SmSbO4 (P2_1/c, no. 14) was studied in r2SCAN, where its optical dielectric constant equals 4.11, its lowest zone-centre optical mode frequency equals 66 1/cm, its max. Gamma-point phonon frequency (incl. LO/TO splitting) equals 784 1/cm and its mean infrared-active phonon frequency equals 174 1/cm. NaLiI2 (I-42d) was studied in r2SCAN, where its optical dielectric constant equals 2.75, its lowest zone-centre optical mode frequency equals 34 1/cm, its max. Gamma-point phonon frequency (incl. LO/TO splitting) equals 303 1/cm and its mean infrared-active phonon frequency equals 173 1/cm. La2O2(SO4) (C2/c, no. 15) was studied in r2SCAN, where its optical dielectric constant equals 3.58, its lowest zone-centre optical mode frequency equals 85 1/cm and its max. Gamma-point phonon frequency (incl. LO/TO splitting) equals 1206 1/cm. Ac(CN2)Cl (P21/m) was studied in r2SCAN, where its optical dielectric constant equals 3.97, its lowest zone-centre optical mode frequency equals 60 1/cm and its max. Gamma-point phonon frequency (incl. LO/TO splitting) equals 2175 1/cm. Within r2SCAN, NaBaLaCl6 (P3, no. 143) is found to have an optical dielectric constant of 3.25. ZrCl4 (C2/m, no. 12) was studied in r2SCAN, where its optical dielectric constant equals 3.56. Ba2LaTaO6 (C2/m) was studied in HSE06, where its optical dielectric constant equals 4.08, its lowest zone-centre optical mode frequency equals 60 1/cm and its max. Gamma-point phonon frequency (incl. LO/TO splitting) equals 793 1/cm. RbBr2 (C2/m) was studied in r2SCAN, where its optical dielectric constant equals 3.39. RbMgAlF6 (Imma, no. 74) was studied in r2SCAN, where its optical dielectric constant equals 1.92, its min. optical phonon freq. equals 26 1/cm and its max. Gamma-point phonon frequency (incl. LO/TO splitting) equals 716 1/cm. Within r2SCAN, Na2BaUOS4 (P4/m, no. 83) is found to have an optical dielectric constant of 6.16, a min. optical phonon freq. of -23 1/cm and a max. Gamma-point phonon frequency (incl. LO/TO splitting) of 645 1/cm. Within r2SCAN, BiB3O6 (R3, no. 146) is found to have an optical dielectric constant of 3.21, a lowest zone-centre optical mode frequency of 100 1/cm and a max. Gamma-point phonon frequency (incl. LO/TO splitting) of 1491 1/cm. As measured, BiB3O6 (monoclinic, C2) has an electronic permittivity of 2.9 (single crystal, along b, 300 K, polarized IR reflectivity). Within r2SCAN, Tl2CdSnTe4 (I-42m) is found to have an optical dielectric constant of 11.73. layered perovskite Sm2Ti2O7 was studied in r2SCAN, where its optical dielectric constant equals 5.04, its lowest zone-centre optical mode frequency equals 63 1/cm, its max. Gamma-point phonon frequency (incl. LO/TO splitting) equals 849 1/cm and its mean infrared-active phonon frequency equals 155 1/cm. Within r2SCAN, Y6TeO12 (R-3) is found to have an optical dielectric constant of 3.86, a lowest zone-centre optical mode frequency of 119 1/cm and a max. Gamma-point phonon frequency (incl. LO/TO splitting) of 702 1/cm. Within r2SCAN, CsTaB2O6 (Cm) is found to have an optical dielectric constant of 3.23, a min. optical phonon freq. of 53 1/cm, a max. Gamma-point phonon frequency (incl. LO/TO splitting) of 1502 1/cm, a highest principal index of refraction of 1.81 and a max. principal BEC of Ta of 8.99 e. Pb3Br4Cl10 (C2/m, no. 12) was studied in r2SCAN, where its optical dielectric constant equals 4.64.